rVV10 predicts that PbHgSSe [P63mc] (at 1 GPa) (remark: without LO-TO splitting) has a top zone-centre optical mode of 203 cm-1. optPBE-vdW gives AlGa₂As₂P [Cm, No. 8] a formation energy of -0.4 eV per atom. BEEF-vdW gives Ni₂CuAl₃ [Imma, No. 74] a V/N of 15 Å^3/atom. HSE06 gives Mg4Se3Te [Cm] (+1% uniaxial strain along [010], other dimensions held) a computed minimum direct band gap of 2.940 eV. optPBE-vdW predicts that V4SnTe8 [F-43m] has a V/N of 27 Å^3/atom. HSE06 predicts that ScInN2 [P4/nmm] has a formation energy of -0.9 eV per atom. HSE06+D3 predicts that 1T-hafnium(IV) sulfide (at a pressure of 2 GPa) has a computed minimum direct band gap of 2.718 eV. B3LYP+SOC predicts that cadmium monoxide [R3m, No. 160] (uniaxial [0001] strain of -2%) has a V/N of 17 Å^3/atom. Measurements on unstrained CdO (Fm-3m) find a volume of 12.94 Å³/atom (diffraction). DD-PBE0 predicts that BaSbO₃ [R3̄, No. 148] has a computed VBM–CBM gap of 1.8 eV. Experiment gives BaSbO3 (breathing-distorted cubic perovskite, Fm-3m) a smallest direct gap of 2.54 eV (powder, 300 K, diffuse reflectance spectroscopy). r2SCAN+rVV10 predicts that CrFe2I6 [C2/m] has a net spin moment of 1.3 μB/atom. PBEsol predicts that Au₂Na₄PAs [Amm2, No. 38] (remark: doubtful: the gap is so narrow that the bands may be inverted) has a m_e* of 0.15 m₀. PBEsol predicts that NiCu2 [C2/m] has a V/N of 11 Å^3/atom.